Computed values

Calculations on RuNiSi4 [P4/mmm] with PET-OMat-S (machine-learned potential) yield an elastic constant C44 of 57.22 GPa, a Poisson's ratio (Hill average) of 0.365, a longitudinal speed of sound in a polycrystal of 6.352 km/s, a transverse speed of sound in a polycrystal of 2.930 km/s and an elastic Debye temperature of 405.0 K.
With PET-OMat-S+D3(BJ) (machine-learned potential), we obtain for Al2SeS [P-6m2] an elastic constant C44 of 9.47 GPa and a Poisson's ratio (Hill average) of 0.253.
With PET-OMat-S (machine-learned potential), we obtain for Hf2Zr3C5 [R-3m] an elastic constant C44 of 169.3 GPa, a Poisson's ratio (Hill average) of 0.210, a longitudinal speed of sound in a polycrystal of 7.018 km/s, a transverse speed of sound in a polycrystal of 4.251 km/s and an elastic Debye temperature of 597.3 K.
Calculations on ZrGe [Fm-3m] with DFT (PBE) yield an elastic constant C44 of 23.27 GPa, a Poisson's ratio (Hill average) of 0.315, a longitudinal speed of sound in a polycrystal of 5.117 km/s, a transverse speed of sound in a polycrystal of 2.660 km/s and an elastic Debye temperature of 322.7 K.
With CHGNet 0.3.0 (machine-learned potential), we obtain for PbFe2ZrO6 [R3] an elastic constant C44 of 28.59 GPa, a Poisson's ratio (Hill average) of 0.360, a longitudinal speed of sound in a polycrystal of 4.799 km/s, a transverse speed of sound in a polycrystal of 2.245 km/s and an elastic Debye temperature of 323.3 K.
Calculations on SnCdS2 [P4/mmm] with MACE-MPA-0 (machine-learned potential) yield an elastic constant C44 of 17.11 GPa, a Poisson's ratio (Hill average) of 0.328, a longitudinal speed of sound in a polycrystal of 3.970 km/s, a transverse speed of sound in a polycrystal of 2.007 km/s and an elastic Debye temperature of 236.0 K.
Calculations on chalcopyrite CuGaTe2 with PET-MAD-S 1.6 (machine-learned potential) yield an elastic constant C44 of 33.45 GPa, a Poisson's ratio (Hill average) of 0.297, a longitudinal speed of sound in a polycrystal of 3.774 km/s, a transverse speed of sound in a polycrystal of 2.029 km/s and an elastic Debye temperature of 223.6 K. As measured, CuGaTe2 (I-42d) has a longitudinal speed of sound of 3.985 km/s (polycrystal, ultrasonic pulse-echo), a transverse speed of sound of 2.072 km/s and a Debye temperature of 183 K (chalcopyrite).
Calculations on trigonal BaSi2 with PET-OMat-S (machine-learned potential) yield an elastic constant C44 of 47.60 GPa, a Poisson's ratio (Hill average) of 0.248, a longitudinal speed of sound in a polycrystal of 4.612 km/s, a transverse speed of sound in a polycrystal of 2.671 km/s and an elastic Debye temperature of 298.8 K. Measurements on BaSi2 (Pnma) find a longitudinal speed of sound of 4.1 km/s (measured sound velocity) and a Debye temperature of 260 K.
Calculations on face-centered cubic Cu with DFT (PBEsol) yield an elastic constant C44 of 91.65 GPa, a Poisson's ratio (Hill average) of 0.342, a longitudinal speed of sound in a polycrystal of 5.116 km/s, a transverse speed of sound in a polycrystal of 2.510 km/s and an elastic Debye temperature of 373.3 K. As measured, it has a C44 of 75.4 GPa (cubic, single crystal, 298 K), a Poisson's ratio of 0.34 (fcc, 293 K), a longitudinal speed of sound of 4.76 km/s (polycrystal, 295 K), a transverse speed of sound of 2320 m/s (A1 (fcc)) and a Debye temperature of 342 K (value at absolute zero).
Calculations on ScAlO3 [R32] with MACE-MPA-0 (machine-learned potential) yield an elastic constant C44 of 88.81 GPa, a Poisson's ratio (Hill average) of 0.281, a longitudinal speed of sound in a polycrystal of 9.113 km/s, a transverse speed of sound in a polycrystal of 5.029 km/s and an elastic Debye temperature of 766.2 K. As measured, ScAlO3 (perovskite, Pnma) has a longitudinal speed of sound of 10.08 km/s (isotropic aggregate value) and a transverse speed of sound of 5.72 km/s (isotropic aggregate).
Calculations on CdBe4Se5 [I-4m2] with PET-OMat-S (machine-learned potential) yield an elastic constant C44 of 44.71 GPa, a Poisson's ratio (Hill average) of 0.253, a longitudinal speed of sound in a polycrystal of 5.031 km/s, a transverse speed of sound in a polycrystal of 2.894 km/s and an elastic Debye temperature of 355.6 K.
Calculations on beta-CaGe2 with DFT-LDA yield an elastic constant C44 of 44.60 GPa, a Poisson's ratio (Hill average) of 0.233, a longitudinal speed of sound in a polycrystal of 4.835 km/s, a transverse speed of sound in a polycrystal of 2.852 km/s and an elastic Debye temperature of 334.5 K.
With MACE-MPA-0 (machine-learned potential), we obtain for AuGaSe2 [P3m1] an elastic constant C44 of 6.46 GPa.
Calculations on ZnCd3Se2Te2 [P3m1] with SevenNet-0 (machine-learned potential) yield an elastic constant C44 of 10.37 GPa, a Poisson's ratio (Hill average) of 0.368, a longitudinal speed of sound in a polycrystal of 3.186 km/s, a transverse speed of sound in a polycrystal of 1.456 km/s and an elastic Debye temperature of 154.8 K.
With GFN1-xTB (tight binding), we obtain for SnSi5 [P3m1] an elastic constant C44 of 30.31 GPa.
With DFT-LDA, we obtain for ScGaN2 [P4/mmm] an elastic constant C44 of 158.3 GPa.
Calculations on ZnSiN2 [R-3m] with PET-OMat-S (machine-learned potential) yield an elastic constant C44 of 24.08 GPa, a Poisson's ratio (Hill average) of 0.342, a longitudinal speed of sound in a polycrystal of 7.525 km/s, a transverse speed of sound in a polycrystal of 3.688 km/s and an elastic Debye temperature of 597.5 K.
Calculations on SrMg2Al [P4/mmm] with PET-MAD-S 1.6 (machine-learned potential) yield an elastic constant C44 of 37.08 GPa, a Poisson's ratio (Hill average) of 0.245, a longitudinal speed of sound in a polycrystal of 4.766 km/s, a transverse speed of sound in a polycrystal of 2.768 km/s and an elastic Debye temperature of 306.4 K.
Calculations on HfAlN [P31m] with MACE-MPA-0 (machine-learned potential) yield an elastic constant C44 of 49.17 GPa.
Calculations on Zr6C5N [P-3m1] with SevenNet-0 (machine-learned potential) yield an elastic constant C44 of 155.6 GPa, a Poisson's ratio (Hill average) of 0.254, a longitudinal speed of sound in a polycrystal of 7.983 km/s, a transverse speed of sound in a polycrystal of 4.585 km/s and an elastic Debye temperature of 644.2 K.
With DFT (PBE), we obtain for Au [Fm-3m] an elastic constant C44 of 27.73 GPa, a Poisson's ratio (Hill average) of 0.434, a longitudinal speed of sound in a polycrystal of 3.023 km/s, a transverse speed of sound in a polycrystal of 1.034 km/s and an elastic Debye temperature of 133.2 K. As measured, Au (Fm-3m) has a C44 of 42 GPa (fcc, 298 K), a Poisson's ratio of 0.42, a longitudinal speed of sound of 3.24 km/s (polycrystal, 295 K), a transverse speed of sound of 1.2 km/s (approximate) and a Debye temperature of 170 K (3-layer polytype, calorimetric, Debye curve fitted where Cm = half of 3R).
Calculations on CdSb4Te7 [P-3m1] with rVV10 (remark: doubtful) yield an elastic constant C44 of 16.55 GPa and a Poisson's ratio (Hill average) of 0.310.
With MACE-MPA-0 (machine-learned potential), we obtain for SnSiC2 [P3m1] an elastic constant C44 of 12.13 GPa, a Poisson's ratio (Hill average) of 0.434, a longitudinal speed of sound in a polycrystal of 5.249 km/s, a transverse speed of sound in a polycrystal of 1.793 km/s and an elastic Debye temperature of 250.7 K.
With r2SCAN meta-GGA, we obtain for fcc Ir [Fm-3m] an elastic constant C44 of 269.4 GPa, a Poisson's ratio (Hill average) of 0.243, a longitudinal speed of sound in a polycrystal of 5.576 km/s, a transverse speed of sound in a polycrystal of 3.248 km/s and an elastic Debye temperature of 442.1 K. As measured, it has a C44 of 256 GPa (single crystal, 300 K), a Poisson's ratio of 0.26 (fcc, 293 K), a longitudinal speed of sound of 5.416 km/s (cubic, 0 K), a transverse speed of sound of 3050 m/s, or 3.05 km/s (fcc) and a Debye temperature of 430 K (moderate-temperature value).
With MACE-MPA-0 (machine-learned potential), we obtain for Co2Au3 [R-3m] an elastic constant C44 of 39.91 GPa, a Poisson's ratio (Hill average) of 0.379, a longitudinal speed of sound in a polycrystal of 3.671 km/s, a transverse speed of sound in a polycrystal of 1.623 km/s and an elastic Debye temperature of 218.6 K.
With SevenNet-0 (machine-learned potential), we obtain for MoZrTiN3 [P3m1] an elastic constant C44 of 97.85 GPa, a Poisson's ratio (Hill average) of 0.391, a longitudinal speed of sound in a polycrystal of 6.677 km/s, a transverse speed of sound in a polycrystal of 2.825 km/s and an elastic Debye temperature of 432.8 K.
With PET-OMat-S (machine-learned potential), we obtain for TiCrN [P3m1] an elastic constant C44 of 46.83 GPa, a Poisson's ratio (Hill average) of 0.302, a longitudinal speed of sound in a polycrystal of 7.345 km/s, a transverse speed of sound in a polycrystal of 3.911 km/s and an elastic Debye temperature of 585.9 K.
With PET-OMat-S (machine-learned potential), we obtain for Sn3Si3P8 [P-6] an elastic constant C44 of 22.95 GPa.
Calculations on InAl4Sb5 [R3m] with PET-OMAD-S (machine-learned potential) yield an elastic constant C44 of 23.45 GPa, a Poisson's ratio (Hill average) of 0.269, a Vickers hardness (empirical estimate) of 4.080 GPa, a longitudinal speed of sound in a polycrystal of 4.320 km/s, a transverse speed of sound in a polycrystal of 2.429 km/s and an elastic Debye temperature of 258.5 K.
With GFN1-xTB (tight binding), we obtain for GeSi3 [P-4m2] an elastic constant C44 of 52.02 GPa, a Poisson's ratio (Hill average) of 0.276, a Vickers hardness (empirical estimate) of 6.459 GPa, a longitudinal speed of sound in a polycrystal of 6.913 km/s, a transverse speed of sound in a polycrystal of 3.849 km/s and an elastic Debye temperature of 451.6 K.
Calculations on CoPtAl2 [P4/mmm] with MACE-MPA-0 (machine-learned potential) yield an elastic constant C44 of 95.93 GPa, a Poisson's ratio (Hill average) of 0.342, a longitudinal speed of sound in a polycrystal of 5.453 km/s, a transverse speed of sound in a polycrystal of 2.670 km/s and an elastic Debye temperature of 377.4 K.
With PET-OMat-S (machine-learned potential), we obtain for HfZr3CN3 [R3m] an elastic constant C44 of 157.0 GPa, a Poisson's ratio (Hill average) of 0.246, a longitudinal speed of sound in a polycrystal of 7.016 km/s, a transverse speed of sound in a polycrystal of 4.073 km/s and an elastic Debye temperature of 583.3 K.